Computed values

- ordered PbGeS₁.₅Se₀.₅ (R3̄m): r²SCAN volume per atom 23.7 A^3/atom
- BSF (P2₁/m): vdW-DF3-opt1 volume per atom 14.7 A^3/atom
- Ba₃SrTa₂O₉ (P3̄m1), under biaxial strain of +2% in the (0001) plane: GGA-PBEsol volume per atom 15.5 A^3/atom; vs experiment: unstrained Ba3SrTa2O9 (P63/mmc): volume = 16.34 Å³/atom (diffraction)
- ordered ZnSn₀.₅Si₀.₅Sb₀.₅P₁.₅ (P1): HSE06 volume per atom 22.8 A^3/atom
- Si (Ia3̄): MS1 volume per atom 18.3 A^3/atom; vs experiment: volume = 18.26 Å³/atom (diffraction)
- V₄Au (I4/m): r²SCAN volume per atom 13.9 A^3/atom
- SiO₂ (P2₁/c), under biaxial strain of +0.75% in the (100) plane: Vashishta (force field) volume per atom 14.1 A^3/atom; vs experiment: unstrained SiO2 (P3121): volume = 12.56 Å³/atom (diffraction)
- SrPbF₆ (Fm3̄m): GGA-PBEsol volume per atom 22.3 A^3/atom; vs experiment: SrPbF6 (P42/mmc): volume = 15.20 Å³/atom (diffraction)
- TiIr7 (Fm-3m), +2% biaxial strain in the (001) plane: optB88-vdW volume per atom 14.9 A^3/atom
- In₂NSb (R3m): GGA-PBEsol volume per atom 23.4 A^3/atom
- ZrGeO4 (Cmmm), +1.6% biaxial strain in the (010) plane: GGA-PBEsol volume per atom 11.4 A^3/atom; vs experiment: unstrained ZrGeO4 (I41/a): volume = 10.41 Å³/atom (diffraction)
- ordered Mo₀.₅W₀.₅Al₂ (Cmmm): vdW-DF3-opt1 volume per atom 15.2 A^3/atom
- Ba2CN2Br2 (C2/m): SG4 volume per atom 25.9 A^3/atom
- Hf₃Al₄B₂ (R32): HSE06 volume per atom 15.2 A^3/atom
- Ti₂Ag (I4/mmm): PET-OMat-S (machine-learned potential) volume per atom 17.3 A^3/atom
- Sn₂OBr₂ (C2/m): rVV10 volume per atom 30.5 A^3/atom
- Ag₄SrAs₂ (R3̄m): HISS volume per atom 21.1 A^3/atom
- HfTi3P2 (I4mm): HSE06 volume per atom 15.3 A^3/atom
- NbWS4 (P2/m): rVV10 volume per atom 19.1 A^3/atom
- CaLa2Ni2 (P2/m): r²SCAN volume per atom 26.7 A^3/atom
- AgPbBr₃ (Pm), under biaxial strain of +2.4% in the (001) plane: r²SCAN volume per atom 37.6 A^3/atom
- VFe₄AlSi₂ (R3̄m), under biaxial strain of -2.25% in the (101̄0) plane: SevenNet-l3i5 (machine-learned potential) volume per atom 10.9 A^3/atom
- GaAl₄N₂P₃ (I4̄m2): HSE06 volume per atom 15.7 A^3/atom
- ordered PbSe₀.₆Te₀.₄ (R3m): r²SCAN volume per atom 41.1 A^3/atom